Calculated properties

As measured, InGa3N4 (alloy, P63mc) has a band gap of 2.55 eV (film, 105 nm, 295 K, optical transmission). Within WC, InGa$_{3}$N$_{4}$ (indium gallium nitride) [R3m, No. 160] (+2.25% shear strain between [1-100] and [11-20]) is found to have a calculated band gap of 0.63 eV.
Within HSE12, intermetallic Cu$_{3}$Al [I4/mmm, No. 139] is found to have a calculated band gap of 0.00 eV.
Within HSE06, SrAgGaN (strontium silver gallium nitride) [P4/nmm, No. 129] (on the lattice of SrCuGaN) is found to have a calculated band gap of 0.00 eV.
intermetallic Mg$_{4}$Nb$_{2}$Pd$_{3}$Au$_{3}$ [I4/mmm, No. 139] was studied in LDA, where its calculated band gap equals 0.00 eV.